Compound	Symmetry	System	Method	Remark	Result	lab value
InAl2N3	P-3m1	-	r²SCAN	-	computed E_gap 3.20 eV	-
SrLaIr intermetallic	P3m1, No. 156	-	PET-MAD-S 1.6 (machine-learned potential)	-	formation energy per atom -0.43 eV per atom	-
CaPdRuSi2 (calcium palladium ruthenium silicide)	I-4m2, No. 119	-	HSE06	-	C33 198.7 GPa; C44 76.59 GPa; Voigt-Reuss-Hill Poisson ratio ν_VRH 0.233; polycrystalline longitudinal elastic wave velocity vl 6.326 km/s; polycrystalline shear wave velocity 3.732 km/s; θD from the mean sound velocity 480.9 K	-
K2TlInCl8	I-4	-	HSE06	doubtful: it includes the strain energy of another functional's geometry	mixing enthalpy with respect to I41/a KTlCl4 and I41/a KInCl4 0.098 meV per atom	-
Zr2SnN (zirconium tin nitride)	R3m, No. 160	at the lattice parameters of Ti2SnN	r²SCAN	-	basal-plane resistivity scaling figure of merit (ρ0λ) 9.968 10⁻¹⁶ Ω m²	-
Ga5P3As2	Cm, No. 8	-	HSE06	-	computed E_gap 2.09 eV	GaAs0.4P0.6 (alloy, F-43m): band gap 2.1 eV (300 K)
Mg3Cd2ZnS6 (magnesium cadmium zinc sulfide)	P3m1, No. 156	-	PBEsol	-	harmonic mean of the directional hole effective masses 0.572 m0; GH 19.06 GPa; VRH Young's modulus 51.80 GPa; C11 87.28 GPa; C12 50.30 GPa	-
Ca2OS	R-3m	-	PET-OMat-S (machine-learned potential)	-	compression modulus 72 GPa	-
Pt2NiZn intermetallic	Cmmm, No. 65	-	rSCAN	-	mean atomic volume 13.5 Å3/atom	-
Ga3AlPSb3	Cm, No. 8	-	PET-OMat-S (machine-learned potential)	-	mean atomic volume 27.5 Å3/atom	-
Ga3AlSb4 (gallium aluminum antimonide)	P3m1, No. 156	-	optB86b-vdW	-	mean atomic volume 29.4 Å3/atom	-
Zr2V2CN3	Cmmm, No. 65	-	PBEsol	doubtful: two programs disagree under PBEsol	formation energy per atom -1.25 eV per atom	-
W3IrPt2 intermetallic	P4/mmm, No. 123	-	SCAN	doubtful: the average over energy may be far from the value at the Fermi level itself, and can even change the other way	electronic density of states near the Fermi level (within about 0.2 eV) 0.622 states/eV per atom	-
CuAl3Ga2O8 (copper aluminum gallium oxide)	Imm2, No. 44	-	HSE06	-	compression modulus 202 GPa	-
V3Ta2WC6 (vanadium tantalum tungsten carbide)	P4mm, No. 99	-	PBEsol	-	C33 672.6 GPa; C44 166.9 GPa; Voigt-Reuss-Hill Poisson ratio ν_VRH 0.231; polycrystalline longitudinal elastic wave velocity vl 7.560 km/s; polycrystalline shear wave velocity 4.469 km/s; θD from the mean sound velocity 687.0 K	-
Zr2CSb	R-3m, No. 166	-	PBEsol	-	compression modulus 139 GPa	-
Ba2LuPO6	Fm-3m	-	PET-MAD-S 1.6 (machine-learned potential)	without LO-TO splitting	highest Γ-point phonon frequency 758 cm^-1	-
MgRuPd2 intermetallic	P4/mmm, No. 123	-	HSE06	-	formation energy per atom -0.08 eV per atom	-
In3AlP2As2	Amm2, No. 38	uniaxially strained by +0.5% along [001]	PET-OMAD-S (machine-learned potential)	-	lowest optical phonon frequency at Γ (imaginary shown as negative) 43.26 cm^-1	-
TiMnRhGe (titanium manganese rhodium germanide)	F-43m, No. 216	(001) plane strained biaxially by +1.6%, remaining dimensions unchanged	HSE06	-	computed E_gap 0.91 eV	-
Ta2PtPd intermetallic	Cmmm, No. 65	under biaxial strain of +1.5% in the (001) plane	BLYP	doubtful	E(ε) − E(0) 9.024 meV per atom	-
CaV2O6 (calcium vanadium oxide)	C2/m, No. 12	under biaxial strain of -1.5% in the (001) plane	RS-DDH	-	computed lowest direct bandgap 5.436 eV	-
BaAg2Si2	I4/mmm	-	HSE06	-	electronic density of states near the Fermi level (within about 0.2 eV) 0.317 states/eV per atom	-
Cs3AuBr2 (cesium gold bromide)	I4/mmm, No. 139	-	PBEsol	-	θD from the mean sound velocity 100.3 K	-